DFT results

DFT-LDA run on tetragonal P2Pd2Y in P4/nmm, No. 129 finished: density of states N(E) averaged over approximately E_F ± 0.2 eV = 0.289 states/eV per atom
rev-vdW-DF2 run on orthorhombic ClScSe in Pmmn, No. 59, on the lattice of ScSCl finished: calculated lowest direct bandgap = 1.049 eV
PBEsol+DMFT run on Co2P in Fm-3m finished: largest local d moment surviving at long times in the paramagnet = 0.075 μB, largest instantaneous d-shell magnetic moment = 1.349 μB, ratio of the quasiparticle effective mass to the band mass = 1.363
DFT (PBEsol) run on rhombohedral ILiO2Sr2 in R-3m, No. 166 finished: volume per atom = 23.1 Å³ per atom
HSE06@PBE run on monoclinic silica in C2, No. 5 finished: calculated band gap = 7.49 eV [measured: SiO2 (phase not stated): band gap = 9.0 eV (300 K)]
r²SCAN0 run on tetragonal Cl6Cs2HgPb in P4/mmm, No. 123, P4/mmm order with 67% unlike pairs finished: calculated band gap = 2.54 eV
DFT (PBEsol) run on orthorhombic InMn5 in Cmmm, No. 65 finished: polycrystalline P-wave velocity = 6.000 km s⁻¹, transverse acoustic velocity v_T in polycrystalline form = 3.321 km s⁻¹, Θ_D (elastic) = 477.1 K
HSEsol run on orthorhombic AlGa2N3 in Cmc21, No. 36 finished: calculated band gap = 4.00 eV [measured: AlGa2N3 (alloy, P63mc): band gap = 4.09 eV (film, photoluminescence peak)]
PET-OMat-S (machine-learned potential) run on tetragonal AuCoRu2 in P4/mmm, No. 123 finished: stiffness matrix element C44 = 113.3 GPa, Poisson's ratio (Voigt–Reuss–Hill average) = 0.332, polycrystalline P-wave velocity = 4.840 km s⁻¹, transverse acoustic velocity v_T in polycrystalline form = 2.427 km s⁻¹, Θ_D (elastic) = 336.2 K
DFT (PBEsol) run on Sr2CdSeO6 in Fm-3m finished: calculated lowest direct bandgap = 0.318 eV
BLYP+D3(BJ) run on monoclinic AlGaSSeTe in Pc, No. 7, +3.38% shear strain between [100] and [010] finished: calculated band gap = 1.92 eV
WC run on monoclinic AgLaPbSe3 in P21/m, No. 11 (remark: doubtful: it includes the strain energy of another functional's geometry) finished: ΔH_f = -0.99 eV atom⁻¹